Simulation summary

TaPd₂ (Immm), under biaxial strain of -2.25% in the (100) plane | vdW-DF-cx | volume: 15 Å³ per atom; vs experiment: unstrained TaPd2 (Immm): volume = 15.36 Å³/atom (diffraction)
Zn₂Sn₂AsBiSb₂ (C2) | DFT-HSE06 | formation energy: -0.1 eV per atom
SrYScTe₄ (P2/m) | DD-RSH-CAM | calculated smallest direct gap: 1.486 eV
Sc₂Ni₂Sn (Immm) | PET-OMat-S (machine-learned potential) | shear modulus (Hill average): 33.10 GPa | Young's modulus (Hill average): 89.88 GPa | Poisson's ratio (Hill average): 0.358 | longitudinal speed of sound in a polycrystal: 4.897 km/s | transverse speed of sound in a polycrystal: 2.306 km/s | elastic Debye temperature: 298.2 K
CdGa₄Bi₄Se (R3m) | DFT-PBEsol (remark: without LO-TO splitting) | highest zone-center phonon: 221 cm⁻¹
PdNi₂Zn (P4/mmm) | rMS-RPBEl | density of states within about 0.2 eV of the Fermi level: 0.670 states/eV per atom | spin polarisation near the Fermi level: -59.15 % | largest spin moment on one atom: 0.651 μB
K₂ScH₅ (P4/mmm) | DFT-r2SCAN (remark: without LO-TO splitting) | highest zone-center phonon: 1613 cm⁻¹
YZrB₄ (P6/mmm) | OFR2 | formation energy: -0.9 eV per atom